BiTh in R-3m
functional: DFT (PBEsol)
lattice constant a: 3.627 Å
lattice constant c: 15.75 Å
density: 12.24 g/cm³
mean distance to the nearest neighbour: 3.358 Å
shortest distance from Bi to its first shell of neighbours: 3.358 Å
longest distance from Bi to its first shell of neighbours: 3.627 Å

AsSbSeTe2 in C2, under an applied pressure of 1 GPa
functional: HSE06 hybrid DFT
calculated band gap: 0.00 eV

Cu4ScInAl2S4Se4 in C2, -1% biaxial strain in the (100) plane
functional: DFT-LDA
calculated smallest direct gap: 1.028 eV

Fe3MnNiPt in Pm
functional: vdW-DF2
net moment: 1.57 μB/atom

Ge2Pu in C2/c, ε_[001] = +2.25%, uniaxial
functional: MACE-MPA-0 (machine-learned potential)
volume: 21.8 Å³/atom
expt.: unstrained Ge2Pu (I41/amd): volume = 19.36 Å³/atom (diffraction)

Cu3W in P4/mmm
functional: r2SCAN meta-GGA
density: 12.27 g/cm³
mean distance to the nearest neighbour: 2.546 Å
lattice constant a: 2.628 Å
lattice constant c: 7.341 Å
mean distance from the Cu site to its 12 nearest neighbours: 2.597 Å

Sc2Se in P-3m1
functional: OFR2
density of states within about 0.2 eV of the Fermi level: 0.988 states/eV per atom

ScGaBr6 in Fm-3m
functional: DFT (PBEsol)
calculated smallest direct gap: 0.506 eV

Li4O5U in I4/m, +2.25% (001) biaxial strain
functional: HSE06 hybrid DFT
lowest optical phonon at the zone centre (negative if imaginary): 99.41 cm⁻¹

GaN2Sc in P-3m1, at the lattice parameters of GaAlN2
functional: SCAN+rVV10
calculated band gap: 2.71 eV

Li3Tl in Fm-3m
functional: HSE06 hybrid DFT
calculated band gap: 0.00 eV

CsCl-type CaTe, under an applied pressure of 0.5 GPa
functional: r2SCAN50
calculated band gap: 2.46 eV
expt.: CaTe (Fm-3m) at ambient pressure: optical gap = 4.1 eV

AuRh7 in Fm-3m, +2.4% uniaxial strain along [110]
functional: SevenNet-0 (machine-learned potential)
energy relative to the unstrained cell: 3.917 meV/atom
uniaxial stress, positive in tension: 3.314 GPa

C10H6Cl2AgI4N2 in P-1, at the lattice parameters of C10H6Cl2CuI4N2
functional: r2SCAN+D3(BJ)
density of states within about 0.4 eV of the Fermi level: 0.113 states/eV per atom

Pt5Ni4Au in P4/mmm
functional: BEEF-vdW
density of states within about 0.2 eV of the Fermi level: 1.220 states/eV per atom
spin polarisation near the Fermi level: -46.53 %
largest spin moment on one atom: 0.710 μB

FeIn4 in Im-3m
functional: HSEsol
remark: doubtful
density of states within about 0.2 eV of the Fermi level: 0.459 states/eV per atom
shear modulus (Hill average): 31.74 GPa
Young's modulus (Hill average): 80.76 GPa
elastic constant C11: 102.9 GPa
elastic constant C12: 37.13 GPa
elastic constant C44: 31.01 GPa

Cr3IrN in Pm-3m
functional: AM05
density of states within about 0.2 eV of the Fermi level: 1.309 states/eV per atom
largest spin moment on one atom: 0.000 μB

AlCo2Hf2InIr2 in P-4m2
functional: DFT (PBEsol)
energy of formation: -0.64 eV/atom

AgCS3 in R-3c
functional: MACE-MPA-0 (machine-learned potential)
remark: doubtful: it relaxed to a cell whose proportions differ from the given one's by over 8%
volume: 19.3 Å³/atom

CLaSi2V2 in P4/mmm, at the lattice parameters of LaW2Si2C
functional: r2SCAN+rVV10
density of states within about 0.2 eV of the Fermi level: 0.674 states/eV per atom

MnCoNi6 in Pmm2, +0.75% uniaxial strain along [001]
functional: DFT (PBEsol)
longest distance from Co to its first shell of neighbours: 2.477 Å
mean transverse strain: -0.213 %

Ba5Sr3Ca2Zn2 in I4mm, I4mm order with 47% unlike pairs
functional: HSE06 hybrid DFT
density of states within about 0.4 eV of the Fermi level: 0.977 states/eV per atom

SrMg2Sb2O8 in R-3, +2.25% biaxial strain in the (0001) plane, other dimensions held
functional: HSE06 hybrid DFT
mean distance to the nearest neighbour: 2.005 Å
shortest distance from O to its first shell of neighbours: 1.851 Å
longest distance from O to its first shell of neighbours: 2.105 Å

Cu4IrZn2 in R3m
functional: PET-OMat-S (machine-learned potential)
elastic constant C44: 31.68 GPa
Poisson's ratio (Hill average): 0.360
longitudinal speed of sound in a polycrystal: 4.305 km/s
transverse speed of sound in a polycrystal: 2.016 km/s
elastic Debye temperature: 286.4 K